{"compound": "V2NbMo", "space_group": "#123", "system": "on the lattice of V2NbFe", "method": "MACE-MPA-0 (machine-learned potential)", "remark": "without LO-TO splitting", "highest zone-center phonon frequency [cm-1]": 288}
{"compound": "ZrTi2Se3H3I3", "space_group": "#8", "method": "PET-OMAD-S+D3(BJ) (machine-learned potential)", "volume [Å³/atom]": 17.5}
{"compound": "BaCdTiSe4", "space_group": "#125", "method": "DFT (PBEsol)", "static dielectric constant": 9.0}
{"compound": "trigonal selenium", "system": "-1% biaxial strain in the (0001) plane", "method": "DFT (LDA)", "remark": "doubtful: it relaxed to a cell whose proportions differ from the given one's by over 8%", "volume [Å³/atom]": 22.5, "expt.": "unstrained Se (P3121): volume = 26.10 Å³/atom (diffraction)"}